Calculated properties

trigonal CuInSe2 (P3m1) (+2% (0001) biaxial strain) was studied in vdW-DF-cx, where its mean atomic volume equals 25.8 Å3/atom. As measured, unstrained CuInSe2 (I-42d) has a volume of 24.26 Å³/atom (diffraction).
body-centered cubic V was studied in PBE, where its mean atomic volume equals 13.4 Å3/atom. Experimentally, it has a volume of 13.94 Å³/atom (diffraction).
Mo (Im-3m) was studied in PBE, where its mean atomic volume equals 15.9 Å3/atom. Measurements on it find a volume of 15.58 Å³/atom (diffraction).
monoclinic Ga2Te3 (Cc) was studied in PBE, where its mean atomic volume equals 32.8 Å3/atom.
Within r2SCAN, CdSnHg2S4 (Pmmm) is found to have a mean atomic volume of 21.6 Å3/atom.
hcp Pt (+4.5% (0001) biaxial strain) was studied in PBEsol, where its mean atomic volume equals 15.6 Å3/atom. In experiments on unstrained Pt (Fm-3m), the volume is 15.08 Å³/atom (diffraction).
Within MACE-MPA-0 (machine-learned potential), monoclinic Mg4ZrSiO8 (C2/m) is found to have a mean atomic volume of 11.1 Å3/atom.
rock salt AgCl (Fm-3m) was studied in GFN1-xTB (tight binding), where its mean atomic volume equals 21.7 Å3/atom. As measured, it has a volume of 21.33 Å³/atom (diffraction).
Within PET-OMat-S (machine-learned potential), cubic Bi2TiAlO6 (Fm-3m) is found to have a mean atomic volume of 11.7 Å3/atom.
rock salt AlN was studied in SCAN, where its mean atomic volume equals 8.2 Å3/atom. As measured, AlN (P63mc) has a volume of 10.43 Å³/atom (diffraction).
Within PET-OMat-S (machine-learned potential), orthorhombic Mg3Hg3Zn2Se8 (Cmm2) is found to have a mean atomic volume of 27.4 Å3/atom.
ScPb2BiO6 (Amm2) was studied in PBE, where its mean atomic volume equals 15.2 Å3/atom.
rock-salt NbC (Fm-3m) was studied in PBE, where its mean atomic volume equals 11.3 Å3/atom. In experiments on it, the volume is 11.16 Å³/atom (diffraction).
monoclinic Li2TeO3 (Cc) was studied in LDA, where its mean atomic volume equals 11.7 Å3/atom. In the lab, Li2TeO3 (C2/m) shows a volume of 27.53 Å³/atom (diffraction).
Ti2SiGe (Pmmm) was studied in MACE-MPA-0 (machine-learned potential), where its mean atomic volume equals 15.5 Å3/atom.
Within PBEsol, hexagonal Ta2Al3C4 (P6_3/mmc) (under an applied pressure of 10 GPa) is found to have a mean atomic volume of 10.6 Å3/atom.
Within revPBE, tetragonal SrRh2P2 (I4/mmm) is found to have a mean atomic volume of 19.1 Å3/atom.
Within PET-OMat-S (machine-learned potential), HfTi3Si4 (Pmmm) (at 5 GPa) is found to have a mean atomic volume of 14.8 Å3/atom.
Al4NPAs2 (Cm) was studied in r2SCAN, where its mean atomic volume equals 18.5 Å3/atom.
O'3-NaNiO2 (C2/m) (-2.4% (001) biaxial strain) was studied in SevenNet-l3i5 (machine-learned potential), where its mean atomic volume equals 9.9 Å3/atom. Measurements on unstrained NaNiO2 (C2/m) find a volume of 9.98 Å³/atom (diffraction).
Within LDA, orthorhombic WAg (Cmmm) is found to have a mean atomic volume of 15.6 Å3/atom.
Fe2Ni (Cmcm) was studied in SevenNet-l3i5 (machine-learned potential), where its mean atomic volume equals 11.6 Å3/atom.
rhombohedral W6Mo (R-3) (+1.5% (0001) biaxial strain) was studied in r2SCAN, where its mean atomic volume equals 16.2 Å3/atom.
Within PBE, orthorhombic NbZr3C2Ge2 (Cmm2) is found to have a mean atomic volume of 20.4 Å3/atom.